Fe2P2O7 (P21/c): theory against experiment

Volume. In the lab it is 10.37 Å³/atom (296 K, diffraction). Calculations give 11.09 Å³/atom with r²SCAN+U, 10.86 Å³/atom with r²SCAN+rVV10, 11.43 Å³/atom with SevenNet-0 (machine-learned potential), 11.47 Å³/atom with CHGNet 0.3.0 (machine-learned potential), 11.29 Å³/atom with DFT-HSE06, 11.5 Å³/atom with PET-OMat-S (machine-learned potential), 10.83 Å³/atom with DFT-PBEsol and 10.98 Å³/atom with DFT-r2SCAN.